Computed values

[MACE-MPA-0 (machine-learned potential)] Ag3Cu3Sn2 (space group Pmm2), -0.5% biaxial strain in the (001) plane: volume = 17 A^3/atom
[CHGNet 0.3.0 (machine-learned potential)] CoAuCu2Sn4 (space group P3m1), at 1.5 GPa: volume = 19 A^3/atom
[DFT (r2SCAN)] WVSi4 (space group I4_1/amd, tetragonal): volume = 13 A^3/atom
[PBE+D3(BJ)] 3R-MoSSe (space group R3m, rhombohedral), -1% uniaxial deformation along [11-20]: volume = 18 A^3/atom
[PBE+D3(BJ)] NaCl-type tin arsenide: volume = 23 A^3/atom
[DFT (r2SCAN)] LiInOTe (space group Pmm2, orthorhombic), -2.25% isotropic strain within the (001) plane (remark: doubtful: it relaxed to a cell whose proportions differ from the given one's by over 8%): volume = 21 A^3/atom
[DFT-PBEsol] Sc2In3AlN6 (space group Amm2, orthorhombic), -1.5% uniaxial deformation along [010]: volume = 11 A^3/atom
[DFT (LDA)] HgTlAsCl (space group P3m1, trigonal), at 2 GPa: volume = 28 A^3/atom
[MACE-MPA-0 (machine-learned potential)] Ru2FeNi (space group C2/m): volume = 13 A^3/atom
[PET-OMat-S (machine-learned potential)] Ag4VO4 (space group I-4, tetragonal), -0.5% isotropic strain within the (100) plane: volume = 15 A^3/atom
[DFT (r2SCAN)] ordered Ge0.5Si0.5O2 (space group Cc, monoclinic), -1% isotropic strain within the (100) plane: volume = 14 A^3/atom
[rigid-ion Morse (force field)] Sr2SnZrO6 (space group Pmm2, orthorhombic), at 8 GPa (remark: doubtful): volume = 13 A^3/atom
[DFT (r2SCAN)] Au2P3 (space group C2/m, monoclinic), +4.5% uniaxial deformation along [001]: volume = 19 A^3/atom [experiment: unstrained Au2P3 (C2/m): volume 18.77 Å³/atom (diffraction)]
[PET-OMAD-S (machine-learned potential)] Mg2Sb (space group I4/mmm, tetragonal): volume = 23 A^3/atom
[DFT-PBEsol] Te2SiO6 (space group P2_1/c, monoclinic): volume = 14 A^3/atom
[PET-OMat-S (machine-learned potential)] TaRuN (space group P4/nmm, tetragonal): volume = 12 A^3/atom